{"compound": "manganese rhodium selenide MnRh2Se4", "space_group": "Fd-3m", "method": "r²SCAN+rVV10", "volume per atom [Å³/atom]": 20}
{"compound": "dirubidium chromium tetrachloride (Rb2CrCl4)", "space_group": "Cmce", "method": "PBE", "volume per atom [Å³/atom]": 30, "expt.": "Rb2CrCl4 (I4/mmm): volume = 29.78 Å³/atom (diffraction)"}
{"compound": "KLiSi2O5", "space_group": "P21", "method": "PBEsol", "volume per atom [Å³/atom]": 13, "expt.": "volume = 12.99 Å³/atom (150 K, diffraction)"}
{"compound": "calcium aluminum tantalum oxide CaAlTaO5", "space_group": "C2/c", "method": "r²SCANh", "volume per atom [Å³/atom]": 13, "expt.": "CaAlTaO5 (P21/c): volume = 12.47 Å³/atom (170 K, diffraction)"}
{"compound": "La2CBr2", "space_group": "P-3m1", "method": "r²SCAN+rVV10", "volume per atom [Å³/atom]": 28}
{"compound": "sodium zirconium sulfide Na2ZrS3", "space_group": "C2/m", "method": "r²SCAN+D3", "volume per atom [Å³/atom]": 20}
{"compound": "lead cobalt fluoride PbCoF8", "space_group": "Cmmm", "method": "r²SCAN+U", "volume per atom [Å³/atom]": 13}
{"compound": "Na2AgAuS2", "space_group": "C2/c", "method": "r²SCAN", "volume per atom [Å³/atom]": 23}
{"compound": "barium cadmium antimonide BaCd2Sb2", "space_group": "P-3m1", "method": "PBE", "volume per atom [Å³/atom]": 33}
{"compound": "CoO", "space_group": "P42/mmc", "method": "r²SCAN+U", "volume per atom [Å³/atom]": 12, "expt.": "CoO (Fm-3m): volume = 9.68 Å³/atom (diffraction)"}
{"compound": "Tb-Os-Ga compound TbOsGa3", "space_group": "Pm-3m", "method": "PBE", "volume per atom [Å³/atom]": 18, "expt.": "volume = 17.54 Å³/atom (diffraction)"}
{"compound": "Ca4Mg3In", "space_group": "Im-3m", "method": "r²SCAN", "volume per atom [Å³/atom]": 30}
{"compound": "Au2HfCl4F2", "space_group": "Fmmm", "method": "r²SCAN", "volume per atom [Å³/atom]": 26}
{"compound": "V2OS2", "space_group": "I4/mmm", "method": "r²SCAN", "volume per atom [Å³/atom]": 17}
{"compound": "potassium ytterbium palladium hydride KYbPd2H6", "space_group": "Fm-3m", "method": "r²SCAN", "volume per atom [Å³/atom]": 10}
{"compound": "gadolinium chromium boride GdCr2B6", "space_group": "Immm", "method": "PBE", "volume per atom [Å³/atom]": 9}